Calculated properties

At the DFT-PBEsol level, Cd2BeSeTe2 (#119) (remark: without LO-TO splitting) shows a maximum zone-center phonon frequency (no LO-TO splitting) of 451 cm-1.
At the PW91 level, layered LiRhO2 (#166) (remark: without LO-TO splitting) shows a maximum zone-center phonon frequency (no LO-TO splitting) of 485 cm-1.
According to DFT-r2SCAN, AgSn (#164) (lattice parameters set to AgAl values) (remark: without LO-TO splitting) has a maximum zone-center phonon frequency (no LO-TO splitting) of 256 cm-1.
At the PET-OMAD-S (machine-learned potential) level, RuCuAl (F-43m) (remark: without LO-TO splitting) shows a maximum zone-center phonon frequency (no LO-TO splitting) of 292 cm-1.
According to vdW-DF2, tetragonal BaO2 (-2.4% (001) biaxial strain) (remark: without LO-TO splitting) has a maximum zone-center phonon frequency (no LO-TO splitting) of 765 cm-1. Measurements on unstrained BaO2 (I4/mmm) find a highest zone-centre phonon of 843 cm⁻¹ (powder, Raman).
According to MACE-MPA-0 (machine-learned potential), In2ScN3 (P-3m1) (remark: without LO-TO splitting) has a maximum zone-center phonon frequency (no LO-TO splitting) of 535 cm-1.
At the PET-OMat-S (machine-learned potential) level, AgCuAl (#216) (remark: without LO-TO splitting) shows a maximum zone-center phonon frequency (no LO-TO splitting) of 225 cm-1.
At the PET-MAD-S 1.6 (machine-learned potential) level, hexagonal close-packed Lu (remark: without LO-TO splitting) shows a maximum zone-center phonon frequency (no LO-TO splitting) of 107 cm-1.
According to DFT-PBEsol, W2TaC3 (#187) (remark: without LO-TO splitting) has a maximum zone-center phonon frequency (no LO-TO splitting) of 723 cm-1.
According to DFT-PBEsol, In2GaPAs2 (I-4m2) (remark: without LO-TO splitting) has a maximum zone-center phonon frequency (no LO-TO splitting) of 311 cm-1.
According to DFT-PBEsol, LiF (under 6 GPa) (remark: without LO-TO splitting) has a maximum zone-center phonon frequency (no LO-TO splitting) of 369 cm-1. Experimentally, LiF (Fm-3m) at ambient pressure has a highest zone-centre phonon of 305.2 cm⁻¹.
According to DFT-PBEsol, ordered Ga0.25Al0.75As (#160) (remark: without LO-TO splitting) has a maximum zone-center phonon frequency (no LO-TO splitting) of 376 cm-1.
According to DFT-PBEsol, half-Heusler ScNiSb (F-43m) (remark: without LO-TO splitting) has a maximum zone-center phonon frequency (no LO-TO splitting) of 247 cm-1.
According to GFN1-xTB (tight binding), B1 TiC (remark: without LO-TO splitting) has a maximum zone-center phonon frequency (no LO-TO splitting) of 379 cm-1.
According to DFT-PBEsol, YSe (#225) (lattice parameters set to YS values) (remark: without LO-TO splitting) has a maximum zone-center phonon frequency (no LO-TO splitting) of 265 cm-1.
According to DFT-PBEsol, HfPtSi (#62) (remark: without LO-TO splitting) has a maximum zone-center phonon frequency (no LO-TO splitting) of 400 cm-1.